{"compound": "ScAlPAs", "space_group": "R3m, No. 160", "method": "MS1", "E_form [eV per atom]": -0.8}
{"compound": "MgZn2O3", "space_group": "P3m1, No. 156", "method": "mBJ", "calculated min. direct gap [eV]": 3.051, "lab value": "MgZn2O3 (alloy, P63mc): band gap = 3.99 eV (film, optical transmission)"}
{"compound": "La3Y2LuSb3P3", "space_group": "Cm, No. 8", "method": "HSE", "average DOS within approximately ±0.4 eV of the Fermi level [states/eV per atom]": 0.108}
{"compound": "ZrVCSi", "space_group": "P-3m1, No. 164", "method": "rVV10", "E_form [eV per atom]": -0.5}
{"compound": "PdNi2Ga", "space_group": "P4/mmm, No. 123", "system": "ε_biax = -1.6% in the (110) plane", "method": "GGA-PBEsol", "wavenumber of the lowest-lying optical phonon at the Brillouin zone centre (negative if imaginary) [cm⁻¹]": 134.6}
{"compound": "AuSn2", "space_group": "R-3m, No. 166", "system": "shear strain of +2.25% between the [11-20] and [0001] directions", "method": "optB88-vdW", "remark": "without LO-TO splitting", "ω_max(Γ) [cm⁻¹]": 98}
{"compound": "Ga2In3N5", "space_group": "R3m", "method": "rMS-RPBEl", "volume per atom [Å3/atom]": 14}
{"compound": "LaRhC2", "space_group": "Amm2, No. 38", "method": "rev-vdW-DF2", "calculated energy band gap [eV]": 0.0}